Calculated properties

G0W0 with spin-orbit coupling predicts that Mg1 O4 Sb2 (space group #135) has a theoretical VBM–CBM gap of 4.23 eV.
DFT-r2SCAN predicts that Ge1 Mg2 N4 Sn1 (space group #7) has a theoretical VBM–CBM gap of 2.30 eV.
evGW0 predicts that anti-bixbyite magnesium nitride has a theoretical VBM–CBM gap of 3.44 eV. In experiments on it, the band gap is 2.8 eV (anti-bixbyite).
DFT-HSE06 gives Ba4Hf3TiO12 (space group Amm2) a theoretical VBM–CBM gap of 4.66 eV.
DFT-r2SCAN predicts that Mg5 Sr1 Y4 (space group #123) has a theoretical VBM–CBM gap of 0.00 eV.
DFT-HSE06 gives Ge3 Te4 (space group #166) a theoretical VBM–CBM gap of 0.00 eV.
DD-r2SCANH with spin-orbit coupling predicts that Cd4 Mg1 O5 (space group #156) has a theoretical VBM–CBM gap of 1.18 eV.
DFT-HSE06 gives Al1 Cd1 S1 Sb1 (space group #160) a theoretical VBM–CBM gap of 1.05 eV.
DFT-HSE06 gives Ga4Al2O9 (space group P-3c1) a theoretical VBM–CBM gap of 5.56 eV.
HSE06+D3 predicts that Ca2TeI2 (space group R-3m) has a theoretical VBM–CBM gap of 3.32 eV.
r2SCAN+rVV10 predicts that B1 Ba1 S3 (space group #1) has a theoretical VBM–CBM gap of 1.86 eV.
DFT-HSE06 gives Ga3 O14 Sb1 Si2 Sr3 (space group #150) a theoretical VBM–CBM gap of 5.52 eV.
DFT-HSE06 predicts that Y3GeN2 (space group C2/m) has a theoretical VBM–CBM gap of 0.00 eV.
r2SCAN+rVV10 predicts that germanium dioxide (space group #43) has a theoretical VBM–CBM gap of 4.16 eV. When GeO2 (rutile, P42/mnm) is measured, the band gap is 4.68 eV (10 K, optical absorption).
DD-r2SCANH with spin-orbit coupling predicts that Ca1 Cu2 S2 (space group #164) has a theoretical VBM–CBM gap of 2.60 eV.
DFT-r2SCAN predicts that La4 O19 Re6 (space group #197) has a theoretical VBM–CBM gap of 0.00 eV. As measured, it has a band gap of 0 eV (KSbO3-type cubic, metallic, no gap).